First-principles data

When CeCu2Pb2 [I4/mmm, tetragonal] is calculated with DFT (PBEsol), the computed bandgap is 0.0 eV.
When C4H12Al2B12Cl12 [P21/c, monoclinic] (at 2 GPa) is calculated with DD-r²SCANH, the computed bandgap is 5.8 eV.
We ran hybrid DFT (HSE06) on tantalum phosphide [Fm-3m, cubic] and found that its computed bandgap is 0.0 eV. In the lab, TaP (I41md) shows a band gap of 0 eV (metallic, no gap).
We ran hybrid DFT (HSE06) on V2MoO8 [C2/m] (at 2 GPa) and found that its computed bandgap is 0.9 eV.